[LDA] HgSO4 (Pmn21), nanosheet, 2 layers: ionization potential = 7.5 eV
[r2SCAN] (001) cubic TaC surface, 17.9 Å film: work function = 3.5 eV; vs experiment: work function 4.3 eV ((001) face, experiment quoted from Aizawa)
[PBE] LuNi2B2C (I4/mmm) (remark: doubtful): average DOS within approximately ±0.4 eV of the Fermi level = 0.390 states/eV per atom
[PBEsol] beta-Sn: bulk resistivity × MFP, c direction = 9.220 10⁻¹⁶ Ω m²
[PBEsol] LuTaO4 (I41/amd): formation energy from the elements = -3.2 eV atom⁻¹
[LDA] MoSeTe (P-6m2), neutral Mo_Te defect, 24-atom cell, from the pure elements (remark: doubtful: it includes the strain energy of another functional's geometry): formation enthalpy = 4.3 eV
[HSE06@PBE] (100) MgTaNbO6 surface (P-421m), 4.7 Å film: calculated minimum direct band gap = 5.127 eV
[PBE+D3(BJ)] AgP2VSe6 (C2), nanosheet, 1 layer: magnetic moment = 0.2 μ_B/atom
[PBEsol] Li2TaNbO6 (R3): D_calc = 5.762 g/cm³, ⟨dNN⟩ = 1.947 angstrom, lattice parameter a = 5.199 angstrom, cell length c = 14.17 angstrom, mean separation ⟨d⟩ between niobium and its 6 closest neighbors = 2.002 angstrom, mean separation ⟨d⟩ between tantalum and its 6 closest neighbors = 2.000 angstrom
[PET-OMat-S (machine-learned potential)] TiNiCuZn (P4mm): lowest ω_opt(Γ) (< 0 if imaginary) = 139.2 1/cm
[WC] calcite CaCO3 (R-3c), neutral Ca vacancy, 40-atom cell: total magnetization of the cell = 2 μ_B, maximum atom-resolved spin moment = 0.093 μ_B
[PBE] Na3SI (Pm-3m): bulk modulus = 19 GPa
[PET-MAD-S 1.6+D3(BJ) (machine-learned potential)] (100) BVS4 surface (I-4), 5.1 Å film: surface energy per unit area = 0.1 J m-2
[r2SCAN+rVV10] CuHFCl (R3m), Pb_Cu defect, under -1% of biaxial strain in the (0001) plane (on the ordered crystal's own axes), 1 in 8: maximum atom-resolved spin moment = 0.157 μ_B
[MS2] Zr2GeSiS2 (P-4m2), neutral Vac_Ge defect, 24-atom cell, from the pure elements (remark: doubtful: it includes the strain energy of another functional's geometry): formation enthalpy = 2.0 eV
[r2SCAN] AlPO4 (I-4), neutral Al-on-P antisite, under -1% of biaxial strain in the (001) plane, 30-atom cell: total magnetization of the cell = 2 μ_B, maximum atom-resolved spin moment = 0.394 μ_B
[PBE] BiSbTe3, neutral Sb_Bi defect in a sheet, 35-atom cell: electron affinity = 4.5 eV
[PBEsol] GeSi2N4 (Pm), neutral Vac_Si defect (site 4 of 4), 28-atom cell (remark: doubtful): maximum atom-resolved spin moment = 0.650 μ_B
[r2SCAN+D3(BJ)] ordered PtS0.5Se1.5 (P2/m), nanosheet, 2 layers: energy of cleavage = 0.4 J m-2
[AM05] Fe2Ni3, (001) film, about 13 Å thick ({110} on the underlying cubic axes), with Pt for the outermost Ni: magnetic moment = 1.5 μ_B/atom
[HSE06] (110) CrTaO4 surface (I41md), 7.0 Å film: magnetic moment = 0.5 μ_B/atom
[EAM (force field)] (11-20) PdAg3 surface (P-6m2), 7.0 Å film: surface energy per unit area = 1.2 J m-2
[PBEsol] (110) MnAl surface (P4/mmm), 3.9 Å film: maximum atom-resolved spin moment = 2.501 μ_B
[rev-vdW-DF2] Ta6CN2 (P312), neutral Vac_Ta defect, 27-atom cell: average DOS within approximately ±0.4 eV of the Fermi level = 0.373 states/eV per atom
[PBE] CuAu-ordered In0.5Ga0.5Sb: lattice parameter a = 4.544 angstrom, cell length c = 6.435 angstrom
[PBEsol] SiO2 (P1), Al_Si defect (site 1 of 4), 1 in 8: calculated widest band gap in the vicinity of the Fermi level = 5.494 eV, calculated energy gap between occupied and unoccupied states = 0.149 eV; vs experiment: undoped SiO2 (phase not stated): band gap 9.0 eV (indirect)
[PBE] La4CuPtO8 (Cmmm) (remark: doubtful: it includes the strain energy of another functional's geometry): formation energy from the elements = -2.5 eV atom⁻¹
[LDA] (11-20) GaAlNP surface (P3m1), 7.0 Å film: ionization potential = 5.4 eV
[PBE+rVV10L] Pd2GeSi (Pmc21): average DOS within approximately ±0.2 eV of the Fermi level = 0.283 states/eV per atom
[vdW-DF-C09] PdTa2S2Se4 (C2/m), sheet, 2 layers: average DOS within approximately ±0.2 eV of the Fermi level = 0.169 states/eV per atom
[PBE+D3] InGa5As6 (Pmm2), neutral As_i defect, 24-atom cell, from the pure elements (remark: doubtful: it includes the strain energy of another functional's geometry): formation enthalpy = 3.1 eV
[optB88-vdW] MnS (R-3m), Cd_Mn defect, 1 in 14 (remark: doubtful: it includes the strain energy of another functional's geometry): substitutional energy = 0.3 eV